Calculations on ZnHgTe2 (space group P3m1, trigonal) with rev-vdW-DF2 yield a cell volume per atom of 33.2 Å³ per atom.
Calculations on In4AlN3As2 (space group R3m) with LAK yield a cell volume per atom of 19.7 Å³ per atom.
With PBE, we obtain for MgSnN2 (magnesium tin nitride) (space group R3m, rhombohedral) a cell volume per atom of 14.5 Å³ per atom.
Calculations on Ru4GeSi3 (space group R3, rhombohedral) (+1.5% uniaxial strain along [0001]) with PBEsol yield a cell volume per atom of 13.3 Å³ per atom.
With WC, we obtain for InAlSb2 (space group P-4m2) a cell volume per atom of 31.7 Å³ per atom.
Calculations on 6H-zinc sulfide with PET-MAD-S 1.6 (machine-learned potential) yield a cell volume per atom of 19.6 Å³ per atom. Experimentally, ZnS (16-layer polytype, P63mc) has a volume of 19.78 Å³/atom (diffraction).
Calculations on YSc2AlN4 (space group C2/m) (-2% biaxial strain in the (100) plane) with PBE yield a cell volume per atom of 11.4 Å³ per atom.
Calculations on CuAuHf2Si4 (space group P-4m2, tetragonal) (+1.6% biaxial strain in the (110) plane) with PET-MAD-S 1.6 (machine-learned potential) yield a cell volume per atom of 16.2 Å³ per atom.
With PBEsol, we obtain for Cd2SrAs2 (space group P-3m1, trigonal) (+1% uniaxial strain along [1-100]) a cell volume per atom of 25.2 Å³ per atom.
Calculations on NbTi2TaSi8 (space group Amm2, orthorhombic) with PBEsol yield a cell volume per atom of 14.2 Å³ per atom.
Calculations on MgZn4S5 (space group R3m) (-1.5% biaxial strain in the (0001) plane) with PET-OMAD-S (machine-learned potential) yield a cell volume per atom of 19.5 Å³ per atom.
Calculations on Sc4InN5 (space group Immm) with r2SCAN yield a cell volume per atom of 11.7 Å³ per atom.
With PET-OMat-S (machine-learned potential), we obtain for 3C-SiC (space group F-43m) a cell volume per atom of 10.5 Å³ per atom. In the lab, it shows a volume of 10.35 Å³/atom (diffraction).
Calculations on InGaSb2 (space group P3m1, trigonal) (-1% biaxial strain in the (0001) plane) with LDA yield a cell volume per atom of 30.2 Å³ per atom.
With r2SCAN, we obtain for SrSbP (space group P4/nmm, tetragonal) a cell volume per atom of 29.1 Å³ per atom.
Calculations on CSi7 (space group Pm, monoclinic) (-3% uniaxial strain along [100]) with MACE-MPA-0 (machine-learned potential) yield a cell volume per atom of 17.3 Å³ per atom.